Simulation summary

Within HSE06 hybrid DFT, ordered W₀.₇₅Mo₀.₂₅SeTe (space group P3m1) is found to have a calculated largest spacing between adjacent energy levels near the Fermi level of 0.648 eV and a calculated energy gap between occupied and unoccupied states of 0.648 eV.
Pb substituting for In in ZnCdIn4S8 (space group I-4m2) (1 in 8) was studied in WC, where its calculated largest spacing between adjacent energy levels near the Fermi level equals 0.232 eV and its calculated energy gap between occupied and unoccupied states equals 0.000 eV.
A gallium dopant on a silicon site (GaSi) (site 2 of 2) in ordered Sn₀.₅GeSi₁.₅N₄ (space group C2) (substitution level 1/6) was studied in PBE+D3(BJ), where its calculated largest spacing between adjacent energy levels near the Fermi level equals 1.963 eV and its calculated energy gap between occupied and unoccupied states equals 0.000 eV.
Within GGA-PBE, Si₃C₅ (space group P4̄3m) is found to have a calculated largest spacing between adjacent energy levels near the Fermi level of 1.366 eV and a calculated energy gap between occupied and unoccupied states of 1.366 eV.
Within DFT-LDA, a tin dopant on an arsenic site (SnAs) in ordered AlP₀.₇₅As₀.₂₅ (space group I4̄2m) (-0.5% biaxial strain in the (001) plane, 1/4 doping) is found to have a calculated largest spacing between adjacent energy levels near the Fermi level of 0.321 eV and a calculated energy gap between occupied and unoccupied states of 0.000 eV.
A neutral native boron interstitial (Bᵢ) in Na₃BN₂ (space group P2₁/c) (24-atom host supercell) was studied in HSE06@PBE, where its calculated largest spacing between adjacent energy levels near the Fermi level equals 1.415 eV, its calculated energy gap between occupied and unoccupied states equals 1.390 eV, its total spin moment ms of the cell equals 1 μB and its largest local magnetic moment (spin contribution) equals 0.078 μB.
Within PBE+U, a neutral fluorine vacancy (VF) (next to 1 Mn and 2 Ni) in manganese nickel fluoride MnNiF₄ (space group Cmmm) (24-atom host supercell) (remark: doubtful) is found to have a calculated largest spacing between adjacent energy levels near the Fermi level of 1.463 eV.
A neutral phosphorus vacancy (VP) (site 4 of 4) in indium aluminum phosphide InAl₂P₃ (space group Pmm2) (24-atom host supercell) was studied in GGA-PBE (remark: doubtful), where its calculated largest spacing between adjacent energy levels near the Fermi level equals 0.623 eV.
ordered AlP₀.₅As₀.₅ (space group P3m1) was studied in vdW-DF-C09, where its calculated largest spacing between adjacent energy levels near the Fermi level equals 1.692 eV and its calculated energy gap between occupied and unoccupied states equals 1.692 eV.
Within HSE06@PBE, ordered Hf₀.₅Zr₀.₅O₂ (space group Pmn2₁) is found to have a calculated largest spacing between adjacent energy levels near the Fermi level of 5.716 eV and a calculated energy gap between occupied and unoccupied states of 5.716 eV.
Within HSE06@PBE, Ga3AlO6 (space group R3) is found to have a calculated largest spacing between adjacent energy levels near the Fermi level of 4.668 eV and a calculated energy gap between occupied and unoccupied states of 4.668 eV. In experiments on Al0.5Ga1.5O3 (alloy, monoclinic beta, C2/m), the band gap is 5.15 eV (film, XPS energy loss onset).
Within r2SCAN meta-GGA, a neutral S-on-Sn antisite in ZrSnS4 (space group Pc) (24-atom cell) is found to have a calculated largest spacing between adjacent energy levels near the Fermi level of 0.861 eV and a calculated energy gap between occupied and unoccupied states of 0.861 eV.
Si₁₆C₁₅N (space group I4̄3m) was studied in PBEsol+D3, where its calculated largest spacing between adjacent energy levels near the Fermi level equals 1.071 eV and its calculated energy gap between occupied and unoccupied states equals 0.000 eV.
A zinc dopant on an indium site (ZnIn) (4-fold site) in indium telluride InTe (space group I4/mcm) (doped with 25% zinc) was studied in LAK, where its calculated largest spacing between adjacent energy levels near the Fermi level equals 0.497 eV and its calculated energy gap between occupied and unoccupied states equals 0.000 eV. In the lab, undoped InTe (I4/mcm) shows a band gap of 0.22 eV (polycrystal, optical absorption).
Within DFT-LDA, Ti substituting for Sc (site 2 of 2) in YSc2InN4 (space group I-4m2) (12.5% Ti) is found to have a calculated largest spacing between adjacent energy levels near the Fermi level of 0.423 eV and a calculated energy gap between occupied and unoccupied states of 0.000 eV.
An aluminum dopant on an indium site (AlIn) in ordered Sc₀.₈In₀.₂N (space group I4/m) (substitution level 1/4) was studied in rev-vdW-DF2, where its calculated largest spacing between adjacent energy levels near the Fermi level equals 0.808 eV and its calculated energy gap between occupied and unoccupied states equals 0.808 eV.